DFT results

Tersoff (force field) predicts that the gallium arsenide GaAs (-3% biaxial strain in the (001) plane) has an atomic volume of 22 A^3/atom. Experiment gives unstrained GaAs (F-43m) a volume of 22.59 Å³/atom (diffraction).